According to mBEEF, Zr5In (P-62m) has a V/N of 23 Å3/atom.
According to MACE-MPA-0 (machine-learned potential), Ta3Co2In3 (P-62m) (remark: without LO-TO splitting) has a highest optical phonon frequency at Γ of 174 1/cm.
At the r²SCAN level, CsRb2BiF6 (R3) (-0.5% biaxial strain in the (0001) plane) shows an ε_s of 6.
At the PET-OMAD-S+D3(BJ) (machine-learned potential) level, cinnabar (HgS) (+3% biaxial strain in the (0001) plane) (remark: without LO-TO splitting) shows a highest optical phonon frequency at Γ of 328 1/cm. When unstrained HgS (P3121) is measured, the highest zone-centre phonon is 342 cm⁻¹ (Raman and infrared spectroscopy).
At the DD-PBE0 level, ZnSc4P4S (R3m) shows a calculated lowest direct band-gap energy E_dir of 2.159 eV.
At the PBEsol level, BaMgIn3 (I4mm) shows an E_form of -0.4 eV/atom.
At the BEEF-vdW level, 1T-NbSe2 (P-3m1) (at 8 GPa) (remark: without LO-TO splitting) shows a highest optical phonon frequency at Γ of 319 1/cm.
According to revTPSS, KYRuH6 (F-43m) has a V/N of 11 Å3/atom.
According to EAM (force field), AlPdAu6 (I4/mmm) has a polycrystalline shear modulus in the Voigt-Reuss-Hill approximation of 29.62 GPa, a Hill Young's modulus E_H of 83.50 GPa, a C11 of 175.8 GPa, a C12 of 141.6 GPa, a C13 of 143.6 GPa and a C33 of 177.0 GPa.
According to PBEsol, MgZrF6 (Fm-3m) has a calculated lowest direct band-gap energy E_dir of 6.895 eV.
According to r²SCAN, La2InGa3Al4 (Amm2) has a longest In bond length in the first coordination shell of 2.755 Å.
At the PBEsol level, TiNbNi (I4mm) shows an E_form of -0.2 eV/atom.
According to HSE06, CdZrZnSn (Pmmm) has a near-Fermi-level density of states (DOS, window half-width ≈ 0.2 eV) of 0.260 states/eV per atom and a Fermi velocity averaged over the Fermi surface of 8.098 10⁵ m/s.
At the SevenNet-l3i5 (machine-learned potential) level, Rb5NaO2Te (P4/mmm) shows a polycrystalline shear modulus in the Voigt-Reuss-Hill approximation of 7.49 GPa, a Hill Young's modulus E_H of 19.49 GPa, a C11 of 29.14 GPa, a C12 of 8.20 GPa, a C13 of 11.37 GPa and a C33 of 26.51 GPa.
At the PBEsol level, Sc3TiZn4 (P4/mmm) shows a V/N of 17 Å3/atom.
According to vdW-DF-cx, WMoS4 (P-6m2) (+3% biaxial strain in the (0001) plane) has a V/N of 18 Å3/atom.